Calculated properties

Compound  Space group  Case  Method  V/N [Å3/atom]  measured
BiPZn  I212121  -  r²SCAN  24  -
Ga2NP  R3m  -  PET-OMat-S (machine-learned potential)  16  -
Br3Cl2Cs2ISn2  Amm2  -  GGA-PBEsol  38  -
BaCa2SSe2  Imm2  -  r²SCAN  29  -
silver aluminum disulfide  P42/m  -  r2SCAN0  28  AgAlS2 (P3m1): volume = 18.14 Å³/atom (diffraction)
BaN3Re  Cmcm  -  SevenNet-l3i5 (machine-learned potential)  17  -
delafossite silver indium oxide  -  -  GGA-PBEsol  15  volume = 14.63 Å³/atom (diffraction)
Au2GaSrZn  I-4m2  -  r²SCAN  22  -
Al2FeMn  P4/mmm  +1% equibiaxial strain in (100)  MACE-MPA-0 (machine-learned potential)  13  -
Al3BN3Sb  P3m1  -  AM05  13  -
Al2Au2LaZn  P-3m1  -  SevenNet-0 (machine-learned potential)  20  -
BiO4Y  P2/c  -  MACE-MPA-0 (machine-learned potential)  14  -
CsO2Sb  C2/c  -  r²SCAN  24  -
PtTa5  Cmmm  -  HSE  17  -
hexagonal hafnium diboride  -  -1% [1-100] uniaxial strain  r²SCAN  10  unstrained HfB2 (P6/mmm): volume = 9.90 Å³/atom (diffraction)
Al2WZn  I-4m2  5 GPa  PET-MAD-S 1.6 (machine-learned potential)  14  -
AsCsH2  Amm2  -  r2SCAN-L  23  -
Ba2NbO6Ti  Fm-3m  4 GPa  MACE-MPA-0 (machine-learned potential)  13  -
HgMg6Se3Te4  R3m  -  LDA  30  -
β-Sn  I41/amd  -2% biaxial strain in the (110) plane  r²SCAN  27  unstrained Sn (I41/amd): volume = 27.06 Å³/atom (298 K, diffraction)
A15 V3Sn  Pm-3n  +0.5% biaxial strain in the (001) plane  r²SCAN  15  unstrained V3Sn (Pm-3n): volume = 15.23 Å³/atom (diffraction)
C4Si3Ti  Amm2  -1% equibiaxial strain in (001)  GGA-PBEsol  11  -
gallium(III) nitride  -  -  r²SCAN  11  volume = 11.52 Å³/atom (diffraction)
Cd5Se3Te2  Imm2  -  SevenNet-0+D3(BJ) (machine-learned potential)  31  -